First-principles data

Sr2RuSnO6 in P4/mbm by DFT (LDA) => magnetic moment per atom 0.09 μ_B/atom
Ni7Co2Mn3 in P2/m, biaxially strained by -1.6% in the (001) plane by DFT-PBEsol => distance from manganese to the furthest atom in its first coordination sphere 2.525 Å, strain along the (001) plane normal 1.140 %
Ga2InAs3 in P3m1, biaxially strained by +1.6% in the (10-10) plane by DFT-PBEsol => lattice parameter c 10.25 Å, density ρ 5.293 g/cc, mean nearest-neighbour distance 2.499 Å, shortest center-to-vertex distance in the As coordination polyhedron 2.470 Å, distance from arsenic to the furthest atom in its first coordination sphere 2.660 Å, strain along the (10-10) plane normal -1.069 %
Ga2Al2SiO8 in C2/m, +0.8% [100] uniaxial strain by DFT (LDA) => effective mass of electrons 0.38 m_0
c-zirconia, 3 GPa by DFT-PBEsol => effective mass of electrons 0.75 m_0
GaAlN2 in P3m1, +2% biaxial strain in the (0001) plane, other dimensions held by HSE06@PBE => calculated electronic band gap 3.86 eV
TlAgSe2 in I41/amd by PET-OMat-S (machine-learned potential) => cell volume per atom 24.1 Å3/atom [expt.: TlAgSe2 (P-31m): volume 28.01 Å³/atom (diffraction)]
silicon diselenide in C2, biaxially strained by +2% in the (001) plane by DFT-PBEsol => cell volume per atom 31.6 Å3/atom [expt.: unstrained SiSe2 (Ibam): volume 28.28 Å³/atom (diffraction)]
delta-tungsten mononitride, biaxially strained by -0.75% in the (0001) plane by DFT-PBEsol => density of states within about 0.2 eV of the Fermi energy 0.496 states/eV per atom, mean Fermi velocity ⟨v_F⟩ 7.298 10⁵ m/s, strain energy 2.270 meV atom⁻¹, average in-plane normal stress (+ tensile, − compressive) -4.925 GPa
K2NaAlF6 in Fm-3m, -0.75% biaxial strain in the (111) plane by DFT-PBE => effective mass of electrons 0.54 m_0
Cd3SSe2 in R3, biaxially strained by +3% in the (0001) plane, cell otherwise fixed by Stillinger-Weber (force field) => strain energy 19.87 meV atom⁻¹, average in-plane normal stress (+ tensile, − compressive) 3.751 GPa
palladium diphosphide in C2/c, biaxially strained by +1.5% in the (001) plane by DFT (LDA) (remark: doubtful: the gap is so narrow that the bands may be inverted) => effective mass of electrons 0.20 m_0
Au2Sc in I4/mmm by DFT-r2SCAN (remark: without LO-TO splitting) => top zone-centre optical mode 213 cm⁻¹
Pb6C5Ge in P3m1 by rev-vdW-DF2 => density ρ 9.082 g/cc, mean nearest-neighbour distance 2.347 Å, lattice constant a 3.844 Å, lattice parameter c 19.66 Å, mean first-shell distance at the Pb site 2.334 Å
Ge3Si5 in Pm by HSEsol => calculated electronic band gap 0.75 eV
Cd3BeS2Se2 in P3m1 by HSE06@PBE => calculated minimum direct band gap 1.811 eV